Measurements on unstrained SrRuO3 (Pnma) find a volume of 12.08 Å³/atom (diffraction). According to PET-OMat-S (machine-learned potential), tetragonal SrRuO₃ (I4/mcm) (under biaxial strain of +2.25% in the (001) plane) has an atomic volume of 12.7 A^3/atom.